DFT results

Ag9InSnBi in P3m1
functional: r²SCAN
D(E) averaged from about 0.4 eV below to about 0.4 eV above E_F: 0.310 states/eV per atom

In4P2AsSb in P-4m2, no. 115, biaxially strained by -1.5% in the (001) plane
functional: MACE-MPA-0 (machine-learned potential)
lowest optical phonon frequency at Γ (imaginary shown as negative): 44.04 cm^-1

HfC in P3m1
functional: PET-OMat-S (machine-learned potential)
atomic volume: 16.4 Å³/atom

MgZn3O4 in Pmm2, no. 25, biaxially strained by +0.75% in the (001) plane
functional: rigid-ion Morse (force field)
strain energy per atom: 0.297 meV/atom
half-trace of the in-plane stress tensor (compression negative): 0.522 GPa

SrFe3V4O12 in C2/m, no. 12
functional: PBE+U
atomic volume: 10.7 Å³/atom

Ru2NbN3 in P-3m1, no. 164
functional: SevenNet-0 (machine-learned potential)
remark: doubtful: it relaxed to a cell whose proportions differ from the given one's by over 8%
lowest optical phonon frequency at Γ (imaginary shown as negative): -76.13 cm^-1

K2PbCuCl6 in Fm-3m, no. 225, at 1.5 GPa
functional: GGA-PBEsol
atomic volume: 25.7 Å³/atom

SnPtS4 in P2/m, -2% biaxial strain in the (100) plane
functional: PBE+D3(BJ)
largest Sn–ligand distance in the first coordination shell: 2.558 angstrom
out-of-plane strain ε_⊥ for the (100) orientation: 2.948 %

Cs2NiO2 in I4/mmm, -2.4% biaxial strain in the (001) plane
functional: SevenNet-l3i5+D3(BJ) (machine-learned potential)
strain energy per atom: 3.997 meV/atom
half-trace of the in-plane stress tensor (compression negative): -1.024 GPa

SrAl2ZrO6 in R32
functional: MACE-MPA-0 (machine-learned potential)
atomic volume: 10.5 Å³/atom

TaSi2CGe2 in P3m1, no. 156, biaxially strained by -3% in the (0001) plane
functional: rSCAN
computed band gap: 0.00 eV

Sc2Ge2Se2S3 in P3m1, no. 156
functional: PET-OMat-S (machine-learned potential)
remark: doubtful: it includes the strain energy of another functional's geometry
formation enthalpy: -1.04 eV per atom

Ba2ZrTiO6 in P4mm, no. 99, biaxially strained by -2% in the (110) plane
functional: GGA-PBEsol
out-of-plane strain ε_⊥ for the (110) orientation: 1.284 %

Sn2S3Se in P3m1, no. 156
functional: PET-MAD-S 1.6 (machine-learned potential)
remark: doubtful: it includes the strain energy of another functional's geometry
formation enthalpy: -0.48 eV per atom

BaCu2S2 in I4/mmm, no. 139, -1% [100] uniaxial strain
functional: GGA-PBEsol
atomic volume: 18.2 Å³/atom
lab value: unstrained BaCu2S2 (Pnma): volume 19.51 Å³/atom (diffraction)

Co2Pt5NiSi8 in Cm, no. 8, +2% uniaxial deformation along [100], cell otherwise fixed
functional: GGA-PBEsol
D(E) averaged from about 0.4 eV below to about 0.4 eV above E_F: 0.268 states/eV per atom
strain energy per atom: 5.049 meV/atom
uniaxial stress (tension positive): 5.881 GPa

CoNi3Si4 in Pm, no. 6
functional: r²SCAN+rVV10
formation enthalpy: -0.49 eV per atom

Sr2ScNbO6 in P4/mmm, no. 123
functional: GGA-PBE
c33: 273.9 GPa
c44: 64.29 GPa

LiMg3 in Fm-3m, no. 225
functional: PET-OMAD-S (machine-learned potential)
atomic volume: 21.3 Å³/atom

Sr2ZrPbO6 in P4/mmm, no. 123
functional: GGA-PBE
conduction-band effective mass: 0.31 mₑ

Sr2Mn2O5 in Pbam, -0.75% biaxial strain in the (010) plane
functional: PBE+U
remark: not the ground state
magnetic moment per atom: 0.89 μB/atom

Nb3CN2 in C2/m, no. 12, biaxially strained by -2.25% in the (001) plane
functional: GGA-PBEsol
atomic volume: 10.4 Å³/atom

GeBiSbS4 in I-4m2, no. 119
functional: GGA-PBEsol
formation enthalpy: -0.24 eV per atom

Ga4PSb3 in Pmm2, no. 25, same cell size and shape as In4PSb3
functional: LDA
D(E) averaged from about 0.2 eV below to about 0.2 eV above E_F: 0.049 states/eV per atom